At the PBE+D3(BJ) level, Cl6RhTi [C2] shows a total magnetic moment per atom of 0.12 Bohr magnetons per atom. At the r2SCAN+rVV10 level, a (001)-oriented surface of CoFe4 [I4/mmm] (14.3 Å thick film) shows a total magnetic moment per atom of 2.63 Bohr magnetons per atom. At the DFT (LDA) level, Zr3RuW2Si3 [Amm2] shows a total magnetic moment per atom of 0.00 Bohr magnetons per atom. At the DFT (LDA) level, Fe2Ni [Cmme] shows a total magnetic moment per atom of 1.61 Bohr magnetons per atom. According to DFT (LDA), the (10-10) surface of MnZnTe2 [P-3m1] (10.7 Å film) has a total magnetic moment per atom of 1.17 Bohr magnetons per atom. According to DFT-PBE, MnSO4 [Cmcm] has a total magnetic moment per atom of 0.83 Bohr magnetons per atom. According to DFT-r2SCAN, Ag4Co3Cu8Ni [P3m1] has a total magnetic moment per atom of 0.43 Bohr magnetons per atom. In the lab, Fe0.5Pd0.5 (alloy, Fm-3m) shows a saturation moment per atom of 1.586 μB. According to DFT-PBE, L10 FePd has a total magnetic moment per atom of 1.61 Bohr magnetons per atom. At the DFT (LDA) level, a (010) film of CoFe (about 12 Å thick ({110} on the underlying cubic axes), with W for the outermost Fe) shows a total magnetic moment per atom of 1.31 Bohr magnetons per atom. According to r2SCAN+rVV10, a (110)-oriented surface of Heusler Co2MnSb [Fm-3m] (6.3 Å thick film) has a total magnetic moment per atom of 1.47 Bohr magnetons per atom. At the DFT (LDA) level, a (101)-oriented surface of BFe2 [I4/mcm] (7.9 Å thick film) shows a total magnetic moment per atom of 1.05 Bohr magnetons per atom. At the RPBE level, a (100)-oriented slab of Co5Fe2 (thickness ≈ 8 Å, indexed as {310} in the underlying cubic cell, Ti substituted for the outermost Fe) (remark: doubtful) shows a total magnetic moment per atom of 1.30 Bohr magnetons per atom. According to DFT-PBEsol, a sheet of VSnSe4 [C2/m] (1 layer) has a total magnetic moment per atom of 0.15 Bohr magnetons per atom. At the WC level, a (110)-oriented slab of PtSiV (ca. 8 Å thick, in the ordered crystal's own setting) shows a total magnetic moment per atom of 0.26 Bohr magnetons per atom. According to DFT (LDA), MnO3Ru [R3c] has a total magnetic moment per atom of 0.60 Bohr magnetons per atom. At the DFT-PBE level, Co3Cu [I4/mmm] shows a total magnetic moment per atom of 1.27 Bohr magnetons per atom.